Computed values

Formula & Space group & System & Functional & Remark & Result & experimental value \\
\hline
Cu$_4$ZnO$_3$ & P1, triclinic & - & r²SCAN & - & net spin moment 0.00 μB per atom & - \\
ZrTa2Ge3 & P21/c & - & r²SCAN & - & V/N 17.6 A^3/atom & - \\
YVO4 & I41/amd & - & r2SCAN+rVV10 & - & compression modulus 144 GPa & bulk modulus = 130 GPa (powder, high-pressure X-ray diffraction in nitrogen) \\
Mn$_2$Ni$_2$SiAs & R3m, rhombohedral & - & r²SCAN & - & ΔE$_f$ -0.38 eV per atom & - \\
Cu2RuO5 & P-1 & - & r²SCAN & - & V/N 10.2 A^3/atom & - \\
MgB12H9 & C2 & (111) surface & r²SCAN & may be polar & γ$_{surf}$ 0.59 J/m2 & - \\
Mn$_2$BeSi$_3$(110) surface & P4mm, tetragonal & ISPIN = 1 & r²SCAN & - & γ$_{surf}$ 2.17 J/m2 & - \\
Ti3FeCo4B2 & P4/mbm & - & r²SCAN & - & compression modulus 218 GPa & - \\
LaMnNi$_2$ & Cmcm, orthorhombic & - & r²SCAN & - & ΔE$_f$ -0.21 eV per atom & - \\
Ag$_5$Au$_3$Si$_2$ & P4/mmm, tetragonal & - & r²SCAN & - & ΔE$_f$ 0.12 eV per atom & - \\
chalcopyrite ZnGeSb$_2$(001) surface & - & - & r²SCAN & may be polar & γ$_{surf}$ 0.64 J/m2 & - \\
Ni$_2$Pd$_9$AgTe$_2$ & P4/mmm, tetragonal & - & r²SCAN & - & crystallographic density D$_x$ 10.31 g/cc; energy above the convex hull of competing phases 48 meV atom⁻¹; cohesive energy (E$_{coh}$) 3.96 eV per atom; density of states at the Fermi energy 0.38 per eV per atom & - \\